Calculated properties

InGa₆As₇ (No. 146), neutral Cuᵢ defect, supercell size: 28 atoms
functional: DFT (r2SCAN)
max. displacement of host atoms: 0.085 angstrom

ScTa6Nb2 (Immm)
functional: DFT (r2SCAN)
density of states N(E) averaged over approximately E_F ± 0.4 eV: 1.319 states/eV per atom
ScNb₈–ScTa₈ mixing energy (I4/mmm endmembers as reference): 7.217 meV per atom

MgCd2Hg2Te5 (Cm), neutral Hg interstitial, 30-atom cell, from the pure elements
functional: r²SCAN+SOC
remark: doubtful: it includes the strain energy of another functional's geometry
ΔE_f: 1.24 eV

Ta₅W₄Pd (No. 123), neutral Ta_W defect (8-fold site), 40-atom supercell, referenced to the pure elements
functional: DFT (PBEsol)
ΔE_f: 0.12 eV

Ca₃Cu₂O₄Br₂ (No. 139), ultrathin sheet, layer number N = 1
functional: r²SCAN+D3(BJ)-ATM
E_vac − E_F: 5.72 eV

Ag₅Cu (No. 38), (010) surface, 5.6 Å thick film
functional: DFT (r2SCAN)
average nearest-neighbor distance ⟨d_NN⟩: 2.648 angstrom
film thickness (nucleus to nucleus): 4.504 angstrom
shortest nearest-neighbor distance: 2.435 angstrom

KGeO₆I (No. 149), neutral Va_O defect, 27-atom supercell, referenced to the pure elements
functional: MACE-MPA-0 (machine-learned potential)
ΔE_f: 1.42 eV

orthorhombic LaGaO3 (Pnma), Sr substituting for La, 1 in 8
functional: hybrid DFT (HSE06)
remark: doubtful: the run may have ended in a false, metastable or unconverged electronic or spin state
theoretical HOMO-LUMO energy gap ΔE_HL: 0.000 eV
largest single-site spin moment (m_max): 0.082 Bohr magnetons

Nb₄V₂Mo₃ (No. 164), (101̄0) surface, 15.5 Å thick film
functional: hybrid DFT (HSE06)
theoretical bandgap: 0.00 eV

Cs₂K₂ZnBi₂ (No. 166)
functional: SevenNet-0 (machine-learned potential)
formation enthalpy: -0.33 eV per atom

Au₈Ag₃Al₂ (No. 65)
functional: HSE12
density of states N(E) averaged over approximately E_F ± 0.4 eV: 0.252 states/eV per atom

Ag2IrF6 (P-31m), Hg substituting for Ag, 1 in 6
functional: DFT (PBEsol)
remark: doubtful: it relaxed to a cell whose proportions differ from the given one's by over 8%
density of states N(E) averaged over approximately E_F ± 0.4 eV: 0.622 states/eV per atom
degree of spin polarisation around E_F: -32.18 %
total spin moment m_s of the cell: 1.997 Bohr magnetons
largest single-site spin moment (m_max): 0.368 Bohr magnetons

VPd₂Ag (No. 123), Pt_Pd defect, 1 out of 16
functional: MS-B86bl
remark: doubtful: it includes the strain energy of another functional's geometry
substitution energy E_sub: -0.44 eV

InGa2BAs4 (Cm), (010) surface, 7.8 Å film
functional: hybrid DFT (HSE06)
ionization potential (IP): 5.39 eV

Na₂Cd₂AsP (No. 115)
functional: PET-MAD-S 1.6 (machine-learned potential)
Debye temperature Θ_D from the average sound velocity: 289.7 K

HgAl₂SeTe₃ (No. 1), Sb_Se defect, 1 out of 5
functional: hybrid DFT (HSE06)
substitution energy E_sub: 2.09 eV

NaAg2TlSe2 (P-3m1), (11-20) surface, 6.7 Å film
functional: HISS+SOC
theoretical direct gap E_g,dir: 1.710 eV

MoPt₃ (No. 139), (100) surface, 7.7 Å thick film
functional: DFT (PBEsol)
surface energy per unit area: 2.65 J/m^2

ordered In₀.₂₅Al₀.₇₅Sb (No. 160), (112̄0) surface, 11.1 Å thick film
functional: DFT (LDA)
ionization potential (IP): 4.84 eV

RbAlSbH (No. 160), neutral Va_Sb defect, supercell size: 32 atoms
functional: DFT (LDA)
remark: doubtful: the moment doesn't fit the electron count, so bands are partly filled on this k-mesh
theoretical HOMO-LUMO energy gap ΔE_HL: 0.000 eV

FeRh₄ZnSn₂ (No. 123)
functional: DFT (PBEsol)
a-axis lattice constant: 4.165 angstrom
c: 6.792 angstrom
D_calc: 10.86 g/cm3
average nearest-neighbor distance ⟨d_NN⟩: 2.681 angstrom
average nearest-neighbor distance around Sn (CN = 12): 2.773 angstrom

Ta₂Nb₂AsP₇ (No. 1)
functional: SCAN
remark: doubtful: it includes the strain energy of another functional's geometry
formation enthalpy: -0.69 eV per atom

cubic perovskite SrSiO₃, Ti_Sr defect, 1 out of 8
functional: DFT (PBEsol)
remark: doubtful: the result may have an error that comes from the set-up or the analysis
average distance from the impurity site to the 12 nearest atoms: 2.554 angstrom

Mg₃Y₃PtPd₂ (No. 189), (101̄0) surface, 19.0 Å thick film
functional: DFT (LDA)
density of states N(E) averaged over approximately E_F ± 0.2 eV: 0.799 states/eV per atom

ZrV₂Te₆, P_Te defect (next to 2 V and 1 Zr) in a sheet, 1 out of 18
functional: MACE-MPA-0 (machine-learned potential)
substitution energy E_sub: 0.32 eV

Ca₃Mg₂Zn₂, (100)-oriented film, thickness ≈ 11 Å, indices referred to the ordered cell, Al substituted for the outermost Mg
functional: DFT (PBEsol)
average nearest-neighbor distance ⟨d_NN⟩: 2.813 angstrom
separation of the outermost nuclei along the surface normal: 8.379 angstrom
nearest-neighbour distance from a substitution site to the rest of the slab: 2.596 angstrom

Zr₅Pt (No. 65)
functional: DFT (r2SCAN)
D_calc: 8.462 g/cm3
average nearest-neighbor distance ⟨d_NN⟩: 2.933 angstrom
a-axis lattice constant: 4.751 angstrom
unit-cell parameter b: 14.82 angstrom
c: 3.630 angstrom
average nearest-neighbor distance around Zr (CN = 14): 3.243 angstrom

GeTiSe3 (R-3), sheet, 1 layer
functional: r²SCAN+rVV10
density of states N(E) averaged over approximately E_F ± 0.2 eV: 0.535 states/eV per atom
degree of spin polarisation around E_F: 68.02 %
largest single-site spin moment (m_max): 0.278 Bohr magnetons

Nb5Cu4Si4 (I4/m), Au substituting for Cu, 12.5% Au
functional: DFT (r2SCAN)
density of states N(E) averaged over approximately E_F ± 0.4 eV: 0.328 states/eV per atom

NiV₂Se₄ (No. 12)
functional: DFT (r2SCAN)
a-axis lattice constant: 12.92 angstrom
unit-cell parameter b: 3.393 angstrom
c: 6.171 angstrom
D_calc: 6.575 g/cm3
average nearest-neighbor distance ⟨d_NN⟩: 2.441 angstrom
angle between the a and c axes of the conventional cell: 117.2 deg
expt.: a = 12.939, b = 3.437, c = 6.142 Å (diffraction, on the paper's own axes)

VAu3 (P4/nmm), (110) surface, 4.4 Å film
functional: DFT (PBEsol)
surface energy per unit area: 1.33 J/m^2

Cd₂HgZnTe₄ (No. 111), In_Zn defect, 1 out of 4
functional: DFT (LDA)
remark: doubtful: it includes the strain energy of another functional's geometry
substitution energy E_sub: 0.62 eV